| Crystal | Symmetry | System | experimental value | Functional | Result |
|---|---|---|---|---|---|
| orthorhombic MoVGe4 | Pmc21 | - | - | PET-OMat-S (machine-learned potential) | softest optical mode frequency at q = 0 (negative if unstable) 95.18 cm-1 |
| cubic GaCu2Ag | F-43m | - | - | MACE-MPA-0 (machine-learned potential) | cell volume per atom 14.4 Å³ per atom |
| trigonal C5Si | P3m1 | +0.75% biaxial strain parallel to (0001) | - | r2SCAN | CBM effective mass 0.42 m₀ |
| cubic VTiC2 | Fd-3m | - | - | r2SCAN | calculated energy band gap 0.00 eV |
| YI3 | - | sheet | - | LDA | IP 6.51 eV |
| TaO2F | P42/mmc | -2.4% biaxial strain in the (100) plane | unstrained TaO2F (perovskite-type with empty A site, Pm-3m): band gap 4.1 eV (powder, diffuse reflectance) | LDA | calculated Eg^dir 2.478 eV |
| monoclinic Ni2Sr3O5 | Cm | - | - | r2SCAN | magnetic moment 0.20 μ_B/atom |
| tetragonal Al2FeRu | P4/mmm | under 6 GPa pressure | - | MACE-MPA-0 (machine-learned potential) | cell volume per atom 12.3 Å³ per atom |